First-principles data

## W3Re (Fm-3m)
r2SCAN results
average volume per atom: 15.6 A^3/atom

## Ba4CaCu2O6(CO3) (Amm2)
r²SCAN+U+rVV10 results
average volume per atom: 15.8 A^3/atom

## Pt4Cu5 (I4/mmm)
r2SCAN results
average volume per atom: 13.2 A^3/atom

## NdCuS2 (P21/c)
r²SCAN+rVV10 results
average volume per atom: 19.6 A^3/atom
lab value: volume 19.83 Å³/atom (diffraction)

## ThHOCl (R-3m)
HSE06+D3 results
average volume per atom: 16.1 A^3/atom

## Ba2LuAuO4 (P4/mmm)
r2SCAN results
average volume per atom: 19.4 A^3/atom

## erbium ferrite orthoferrite
r2SCAN results
average volume per atom: 11.0 A^3/atom
lab value: volume 11.15 Å³/atom (diffraction)

## ZrSi2O6 (C2/c)
r2SCAN results
average volume per atom: 12.8 A^3/atom

## Y3BiO6 (R-3)
HSE06 results
average volume per atom: 15.4 A^3/atom

## Zr8N5 (C2/m)
r2SCAN results
average volume per atom: 14.9 A^3/atom

## nadorite (PbSbO2Cl)
r²SCAN+rVV10 results
average volume per atom: 18.6 A^3/atom
lab value: volume 18.69 Å³/atom (diffraction)

## TbTiP (P4/nmm)
r2SCAN results
average volume per atom: 19.0 A^3/atom

## CuZn2AlSe4 (I-4)
r2SCAN results
average volume per atom: 22.2 A^3/atom

## Ba2RhZn (P63/mmc)
vdW-DF-cx results
average volume per atom: 34.4 A^3/atom

## Pr2MgSi2 (P4/mbm)
r2SCAN results
average volume per atom: 24.4 A^3/atom

## dimolybdenum pentoxide (Mo2O5) (Pmmn)
r²SCAN+U results
average volume per atom: 13.8 A^3/atom

## hafnium oxysulfide (HfOS) (P213)
HSE06 results
average volume per atom: 15.2 A^3/atom

## SmMnSi2 (Cmcm)
r2SCAN results
average volume per atom: 18.0 A^3/atom

## Rh4GeAs3 (Pm)
r2SCAN results
average volume per atom: 15.4 A^3/atom

## Y2N (P-3m1), nonmagnetic calculation
r²SCAN+D4 results
average volume per atom: 21.1 A^3/atom

## NiAl2O4 (Imma)
HSE06 results
average volume per atom: 9.2 A^3/atom

## ordered Hf0.0625Zr0.9375O2 (P1)
r2SCAN results
average volume per atom: 11.8 A^3/atom

## Sr2Pd2In (C2/c)
r²SCAN+rVV10 results
average volume per atom: 25.2 A^3/atom
lab value: volume 25.54 Å³/atom (diffraction)

## Rb2MoO4 (Pnma)
r²SCAN+rVV10 results
average volume per atom: 19.7 A^3/atom
lab value: Rb2MoO4 (C2/m): volume 20.24 Å³/atom (diffraction)